DFT results

* Fe2ScH4 (space group I41/a): DFT (r2SCAN) volume per atom 7.8 Å^3/atom
* CaSO4 (space group P3121), nonmagnetic calculation: DFT (r2SCAN) volume per atom 12.5 Å^3/atom [experiment: CaSO4 (Cmcm): volume = 12.73 Å³/atom (diffraction)]
* ZnTlAs (space group P63/mmc): r2SCAN+rVV10 volume per atom 24.6 Å^3/atom
* CuAgCs2Br5 (space group P4/mmm): r2SCAN+rVV10 volume per atom 33.1 Å^3/atom
* cubic TlI: r2SCAN+rVV10 volume per atom 36.7 Å^3/atom [experiment: volume = 36.99 Å³/atom (diffraction)]
* PH2Cl (space group P21): r2SCAN+D4 volume per atom 17.0 Å^3/atom
* TlBr (space group R-3): r2SCAN+rVV10 volume per atom 34.9 Å^3/atom [experiment: TlBr (Pm-3m): volume = 31.52 Å³/atom (diffraction)]
* Ba2BiScO6 (space group R-3): DFT (PBE) volume per atom 15.1 Å^3/atom